Computed values

A cadmium substitutional on aluminum (Cd_Al) in orthorhombic Ga3AlPSb3 (Pmm2) (1 out of 4) was studied in DFT (r2SCAN), where its lattice constant a equals 4.250 Å, its lattice constant b equals 4.195 Å, its lattice constant c equals 12.04 Å, its mean distance from the doped site to its 4 nearest neighbours equals 2.691 Å and its change in volume per atom equals 0.862 %. A boron substitutional on carbon (B_C) in cubic Cs2MgFeC6N6 (Fm-3m) (1 out of 12) was studied in hybrid DFT (HSE06), where its lattice constant a equals 10.48 Å, its mean distance from the doped site to its nearest neighbour equals 1.263 Å and its change in volume per atom equals 1.523 %. Within DFT (r2SCAN), tetragonal Ti3NbFe2 (P4/mmm) is found to have a lattice constant a of 2.952 Å, a lattice constant c of 9.860 Å, a density of 6.731 g/cm³, a mean distance to the nearest neighbour of 2.599 Å and a shortest distance between two atoms of 2.534 Å. hexagonal Zr3IrGa5 (P-62m) was studied in DFT (r2SCAN), where its lattice constant a equals 6.671 Å, its lattice constant c equals 4.045 Å, its density equals 8.675 g/cm³, its mean distance to the nearest neighbour equals 2.626 Å and its shortest distance between two atoms equals 2.563 Å. Within DFT (r2SCAN), hexagonal CsIrS2 (P63/mmc) is found to have a lattice constant a of 3.761 Å and a lattice constant c of 14.60 Å. monoclinic MnAl11Au (Cm) was studied in DFT (r2SCAN), where its lattice constant a equals 10.41 Å, its lattice constant b equals 7.405 Å and its lattice constant c equals 7.378 Å. Within DFT (r2SCAN), a silicon substitutional on iridium (Si_Ir) in cubic BaIr2 (P4332) (1 out of 16) is found to have a lattice constant a of 6.733 Å, a mean distance from the doped site to its 3 nearest neighbours of 2.344 Å and a change in volume per atom of -0.522 %. YVO3 (Pnma) was studied in DFT (r2SCAN), where its lattice constant a equals 5.671 Å, its lattice constant b equals 7.527 Å, its lattice constant c equals 5.259 Å, its density equals 5.558 g/cm³, its mean distance to the nearest neighbour equals 2.032 Å and its shortest distance between two atoms equals 1.979 Å. In the lab, it shows a = 5.282, b = 5.614 Å (orthorhombic perovskite, single crystal, 300 K, Pbnm setting, diffraction, on the paper's own axes). Within DFT (r2SCAN), tetragonal Ca5Mg4Al (P4/mmm) is found to have a lattice constant a of 3.901 Å and a lattice constant c of 19.74 Å. orthorhombic AgGaSTe (I212121) was studied in DFT (r2SCAN), where its lattice constant a equals 5.862 Å, its lattice constant b equals 6.287 Å and its lattice constant c equals 11.16 Å. Within DFT (r2SCAN), a sodium substitutional on niobium (Na_Nb) in hexagonal Nb3Te4 (P63/m) (1 out of 18) is found to have a lattice constant a of 10.86 Å, a lattice constant c of 3.707 Å, a mean distance from the doped site to its 8 nearest neighbours of 3.072 Å and a change in volume per atom of 1.959 %. Within DFT (r2SCAN), TaW (P4/nmm) is found to have a lattice constant a of 3.209 Å and a lattice constant c of 6.537 Å.